When pyrite FeS<sub>2</sub> (Pa-3) is calculated with DFT-r2SCAN (remark: without LO-TO splitting), the ω<sub>max</sub>(Γ) is 448 cm^-1. In the lab, it shows a highest zone-centre phonon of 430 cm⁻¹ (pyrite, cubic, single crystal, 300 K, micro-Raman).
When strontium gold antimonide (SrAuSb) (P-6m2) is calculated with DFT-PBEsol (remark: without LO-TO splitting), the ω<sub>max</sub>(Γ) is 158 cm^-1.
When Au6Ag (P4/mmm) is calculated with EAM (force field) (remark: without LO-TO splitting), the ω<sub>max</sub>(Γ) is 153 cm^-1.
We ran MACE-MPA-0 (machine-learned potential) on MgHg<sub>4</sub>STe<sub>4</sub> (Imm2) (uniaxial [001] strain of -2%) (remark: without LO-TO splitting) and found that its ω<sub>max</sub>(Γ) is 255 cm^-1.
When sodium molybdenum fluoride (Na<sub>2</sub>MoF<sub>5</sub>) (P4/mmm) is calculated with DFT-PBEsol (remark: not the ground state; without LO-TO splitting), the ω<sub>max</sub>(Γ) is 633 cm^-1.
We ran DFT-r2SCAN on chromium germanide (CrGe) (P2<sub>1</sub>3) ((001) biaxial strain, ε = +1.5%) (remark: without LO-TO splitting) and found that its ω<sub>max</sub>(Γ) is 298 cm^-1.
We ran DFT-PBEsol on LaY<sub>3</sub>Sb<sub>2</sub>Se<sub>2</sub> (Pm) (remark: without LO-TO splitting) and found that its ω<sub>max</sub>(Γ) is 192 cm^-1.
We ran DFT-PBEsol on Y<sub>3</sub>HfZn<sub>4</sub> intermetallic (P4/mmm) (remark: without LO-TO splitting) and found that its ω<sub>max</sub>(Γ) is 159 cm^-1.